HSE06 run on AlCuSi₂O₆ [R32] (remark: without LO-TO splitting) finished: highest zone-center phonon frequency = 894 cm-1
LDA run on InSnTe3 [P-31m] (remark: without LO-TO splitting) finished: highest zone-center phonon frequency = 204 cm-1
PET-OMat-S (machine-learned potential) run on Mo₂LuSi₂ [I4/mmm] (remark: without LO-TO splitting) finished: highest zone-center phonon frequency = 468 cm-1
PBEsol run on O3-sodium cobalt oxide [R3̄m] (remark: without LO-TO splitting) finished: highest zone-center phonon frequency = 577 cm-1; vs observed: highest zone-centre phonon 586.4 cm⁻¹ (alpha, three-layer hexagonal cell, powder, 300 K, Raman)
PBEsol run on KRb2CuO2 [I4/mmm] (remark: without LO-TO splitting) finished: highest zone-center phonon frequency = 617 cm-1
rVV10 run on Ti₂PtS₃Se₃ [P3m1], constrained to the PtZr₂S₃Se₃ lattice (remark: without LO-TO splitting) finished: highest zone-center phonon frequency = 294 cm-1
PBEsol run on gallium sesquisulfide (Ga₂S₃) [Imm2] (remark: without LO-TO splitting) finished: highest zone-center phonon frequency = 392 cm-1; vs observed: Ga2S3 (Cc): highest zone-centre phonon 411 cm⁻¹ (powder, infrared spectroscopy)
HSE06 run on ZnCuIrSr [R3m] (remark: without LO-TO splitting) finished: highest zone-center phonon frequency = 230 cm-1